First-principles data

When cubic SrTiO3 [Pm-3m] is calculated with DFT (LDA), the lattice constant a is 3.858 Å, the density is 5.306 g/cm³, the mean distance to the nearest neighbour is 2.089 Å and the mean distance from Sr to its 12 nearest neighbours is 2.728 Å. As measured, SrTiO3 (Pm-3m) has a = 3.905 Å (perovskite, 298 K, cubic or pseudocubic cell) and a density of 5.1 g/cm³ (cubic, 298 K). We ran DFT (PBE) on rhombohedral CaSrSTe [#160] and found that its lattice constant a is 4.382 Å, its lattice constant c is 21.70 Å, its density is 3.969 g/cm³, its mean distance to the nearest neighbour is 3.036 Å and its shortest distance between two atoms is 2.973 Å. We ran DFT (PBEsol) on a (100) film of Ti2BC (thickness t ≈ 9 Å (ordered-cell indices)) and found that its lattice constant a is 3.050 Å, its lattice constant b is 6.172 Å, its mean distance to the nearest neighbour is 2.000 Å and its height between the outermost atoms is 7.348 Å. When CoNiSi2 [Pmm2] is calculated with DFT (PBEsol), the lattice constant a is 2.853 Å, the lattice constant b is 3.304 Å, the lattice constant c is 4.704 Å, the density is 6.508 g/cm³, the mean distance to the nearest neighbour is 2.337 Å and the shortest distance between two atoms is 2.336 Å. When Sc substituting for Lu in B2 LuIr [Pm-3m] (25% Sc) is calculated with DFT (r2SCAN), the lattice constant a is 3.313 Å, the mean distance from the doped site to its 8 nearest neighbours is 2.869 Å and the change in volume per atom is -2.589 %. We ran DFT (PBE) on N_O (site 3 of 4) in orthorhombic Sn3HfO8 [#47] (sublattice concentration 1/16) and found that its lattice constant a is 3.230 Å, its lattice constant b is 6.866 Å, its lattice constant c is 6.926 Å, its mean distance from the doped site to its 3 nearest neighbours is 2.136 Å and its change in volume per atom is 1.190 %. When PbSnSTe [R3m] is calculated with DFT (PBE), the lattice constant a is 4.388 Å and the lattice constant c is 21.60 Å. We ran DFT (r2SCAN) on PtPdSi [I-4m2] and found that its lattice constant a is 4.056 Å and its lattice constant c is 5.612 Å. We ran PBE+D3(BJ) on Bi_Te in trigonal W2Se3Te [#156] (sublattice concentration 1/4) and found that its lattice constant a is 3.322 Å, its lattice constant c is 13.12 Å, its mean distance from the doped site to its 3 nearest neighbours is 2.893 Å and its change in volume per atom is 0.081 %. We ran DFT (PBE) on F_O in monoclinic sodium cuprate(III) [#12] (doped with 25% fluorine) (remark: doubtful) and found that its lattice constant a is 6.556 Å and its change in volume per atom is 2.519 %. When CaF2 [Fm-3m] is calculated with DFT (r2SCAN), the lattice constant a is 5.439 Å. In the lab, it shows a = 5.46 Å (fluorite, 298 K). We ran DFT (r2SCAN) on Ge_As (next to 3 Al and 1 Ga) in orthorhombic AlGaAs2 [#31] (sublattice concentration 1/16) and found that its lattice constant a is 4.019 Å, its lattice constant b is 8.028 Å, its lattice constant c is 5.674 Å, its mean distance from the doped site to its 4 nearest neighbours is 2.435 Å and its change in volume per atom is 0.256 %. When monoclinic In2Sc2YN5 [#12] is calculated with DFT (PBEsol), the lattice constant a is 10.68 Å, the lattice constant b is 3.288 Å, the lattice constant c is 8.024 Å, the density is 6.437 g/cm³, the mean distance to the nearest neighbour is 2.263 Å and the β of the conventional cell is 118.8 °. We ran PBE+D3(BJ) on trigonal titanium disulfide [#164] and found that its lattice constant a is 3.357 Å, its lattice constant c is 5.511 Å, its density is 3.457 g/cm³, its mean distance to the nearest neighbour is 2.408 Å and its mean spacing of the layers is 5.511 Å. As measured, it has a = 3.4 Å (powder X-ray diffraction) and a density of 3.28 g/cm³. We ran DFT (r2SCAN) on Nb2CAl MAX phase and found that its lattice constant a is 3.103 Å and its lattice constant c is 13.95 Å. Experiment gives Nb2CAl (P63/mmc) a = 3.107, c = 13.888 Å (polycrystal, aluminium-poor samples). We ran DFT (PBEsol) on N substituting for O in alpha-quartz GeO2 [P3221] (16.7% N) and found that its lattice constant a is 4.908 Å, its lattice constant c is 5.689 Å, its mean distance from the doped site to its 2 nearest neighbours is 1.851 Å and its change in volume per atom is -0.264 %. We ran DFT (PBEsol) on monoclinic Nb2CN [#6] and found that its lattice constant a is 4.410 Å, its lattice constant b is 4.412 Å and its lattice constant c is 6.989 Å. When Se_Bi in zinc-blende gallium bismuthide [#216] (doped with 12.5% selenium) is calculated with DFT (PBE), the lattice constant a is 6.420 Å, the mean distance from the doped site to its 4 nearest neighbours is 2.729 Å and the change in volume per atom is -1.563 %. We ran DFT (PBE) on tetragonal Hf3ZrO8 [#115] and found that its lattice constant a is 4.012 Å and its lattice constant c is 10.63 Å. When Bi_Cu in triclinic copper diselenite [#2] (sublattice concentration 1/4) is calculated with rev-vdW-DF2, the lattice constant a is 5.081 Å, the lattice constant b is 6.682 Å, the lattice constant c is 8.126 Å, the mean distance from the doped site to its 4 nearest neighbours is 2.297 Å and the change in volume per atom is 6.643 %. When I_Se in tetragonal zinc selenide [#119] (-1% biaxial strain in the (001) plane, 1/16 doping) is calculated with DFT (PBE), the lattice constant a is 4.012 Å, the lattice constant c is 5.938 Å, the mean distance from the doped site to its 4 nearest neighbours is 2.829 Å and the change in volume per atom is 2.620 %. We ran DFT (PBEsol) on Sn_Ga in tetragonal Ga2InN3 [#119] (1 in every 10, with +2% equibiaxial strain parallel to (001) in the ordered crystal's frame) and found that its lattice constant a is 3.348 Å, its lattice constant c is 14.03 Å, its mean distance from the doped site to its 4 nearest neighbours is 2.099 Å and its change in volume per atom is 2.066 %. When a sheet of GaInSeTe is calculated with DFT (PBEsol), the lattice constant a is 4.005 Å and the height between the outermost atoms is 5.200 Å. We ran DFT (PBEsol) on monoclinic TiZrN2 [#12] and found that its lattice constant a is 5.381 Å, its lattice constant b is 9.340 Å, its lattice constant c is 5.368 Å, its density is 6.536 g/cm³, its mean distance to the nearest neighbour is 2.146 Å and its β of the conventional cell is 109.2 °.